DFT results

r2SCAN meta-GGA gives Fe8 Pt1 (R$\bar{3}$) a largest atomic moment of 2.86 μB, a magnetisation of 2.37 T, a size of the spin polarisation at Fermi level of 46 % and a lead of parallel spins over the best other order of 237 meV per magnetic atom.

r2SCAN meta-GGA gives Sc1 Si2 Zr1 (Pmn2$_1$) a magnetic moment of 0.00 μB/atom.

r2SCAN+rVV10 predicts that Zr3N3SF (R-3m) has a volume of 13.4 Å³/atom.

r2SCAN linear response gives As1 Ca1 Cr1 (P4/nmm) a Curie-Weiss temperature by linear response of -1977 K.

r2SCAN meta-GGA predicts that B6 Cr2 Eu1 (Immm) has a density of 6.36 g/cm³, an energy above competing phases of -1 meV/atom, a cohesive energy of 5.62 eV/atom and a states at Fermi level of 0.38 per eV per atom.

PET-OMat corrected by r2SCAN gives Cu1 O2 Tb1 (P6$_3$/mmc) (temperature: 1200) a difference between the largest and the smallest expansion along the cell's axes, from 300 K to 1200 K, in dynamics under a potential corrected by DFT of 2.0 10⁻⁶/K and a size of the mean linear thermal expansion from 300 to 1200 K of 5.4 10⁻⁶/K.

HSE06 hybrid DFT gives Cs1 O3 Ru1 (P6$_3$/mmc) a calculated least direct gap of 2.65 eV and a density of 5.02 g/cm³.

G0W0 with the Bethe-Salpeter equation (from r2SCAN) predicts that zirconium nitride chloride (P2$_1$3) (remark: estimated for the indirect exciton, with the direct one at 3.72 eV) has a calculated optical gap by G0W0 and the Bethe-Salpeter equation of 3.27 eV. In the lab, ZrNCl (R-3m) shows a band gap of 2.5 eV.

r2SCAN+rVV10 gives Mg(BF4)2 (P-3m1) a formation energy of -3.32 eV/atom.

r2SCAN meta-GGA predicts that Au2 Gd2 Mn1 (Immm) has a largest atomic moment of 7.30 μB, a magnetisation of 1.15 T, a size of the spin polarisation at Fermi level of 49 % and a lead of parallel spins over the best other order of -93 meV per magnetic atom.

r2SCAN meta-GGA predicts that Sr2FeOsO6 (I4/m) has a density of 7.07 g/cm³, an energy above competing phases of -68 meV/atom and a cohesive energy of 5.58 eV/atom.

HSEsol gives SrAl2TeSe3 (C2) a calculated band gap of 3.42 eV.

r2SCAN+rVV10 with independent particles and HSE06's gap, at long wavelengths gives BiSb3O8 (C2) (gap: HSE06, wavelength: 589, thickness: 500) a long-wave refractive index by independent particles of 2.16 and a long-wave birefringence by independent particles of 0.094.

DFT (PBE) predicts that Au5 Sb3 Y4 (Amm2) has a formation energy of -0.80 eV/atom.

r2SCAN+rVV10 predicts that ordered RbAlSe$_{1.5}$S$_{0.5}$ (P1) has a density of 3.42 g/cm³, an energy above competing phases of 25 meV/atom and a cohesive energy of 3.92 eV/atom.

r2SCAN+U gives Li1 Nb1 Ni3 O6 (C2) a volume of 9.9 Å³/atom.